{"compound": "Rh2YP2", "space_group": "P4/nmm", "method": "SevenNet-l3i5 (machine-learned potential)", "formation energy [eV per atom]": -1.12}
{"compound": "CsRbPtCl4Br2", "space_group": "I-4m2", "method": "HSEsol", "lowest optical phonon at the zone centre (negative if imaginary) [cm⁻¹]": 35.98}
{"compound": "Cd3Ir2Sc3", "space_group": "P-62m", "method": "PBEsol", "density of states within about 0.2 eV of the Fermi level [states/eV per atom]": 0.677, "shear modulus (Hill average) [GPa]": 43.03, "Young's modulus (Hill average) [GPa]": 114.1, "elastic constant C11 [GPa]": 171.0, "elastic constant C12 [GPa]": 92.62, "elastic constant C13 [GPa]": 74.53}
{"compound": "Hf3Br2Cl4", "space_group": "P3m1", "system": "-1.5% biaxial strain in the (0001) plane", "method": "HSE06+D3", "mean electron effective mass [electron masses]": 0.54}
{"compound": "Al4CuAg3", "space_group": "Pmmm", "method": "EAM (force field)", "volume [Å³ per atom]": 16.2}
{"compound": "SrGaTaO5", "space_group": "C2/c", "method": "r2SCAN", "formation energy [eV per atom]": -2.97}
{"compound": "AlZnAgPd", "space_group": "F-43m", "method": "AM05", "density of states within about 0.4 eV of the Fermi level [states/eV per atom]": 0.277}
{"compound": "PtCs4O4", "space_group": "C2/m", "method": "r2SCAN", "volume [Å³ per atom]": 24.4}
{"compound": "C4H8N2O2Se", "space_group": "P-1", "system": "+3% uniaxial strain along [010], other dimensions held", "method": "HSE06+D3", "theoretical band gap [eV]": 3.47}
{"compound": "Cu4Ti3", "space_group": "I4/mmm", "method": "LDA (VWN)", "density of states within about 0.2 eV of the Fermi level [states/eV per atom]": 0.630, "largest spin moment on one atom [μB]": 0.063, "expt.": "ordered moment = 0.17 μB (single crystal, for Ti, 5 K, single-crystal neutron diffraction)"}
{"compound": "Fe2Co3Ga", "space_group": "P-3m1", "method": "PBEsol", "lattice constant a [Å]": 3.973, "lattice constant c [Å]": 9.754, "density [g/cm³]": 8.922, "mean distance to the nearest neighbour [Å]": 2.414}
{"compound": "SrAs2Se3S", "space_group": "P1", "system": "59% unlike-species pairs, P1 ordering", "method": "TASK", "theoretical band gap [eV]": 1.86}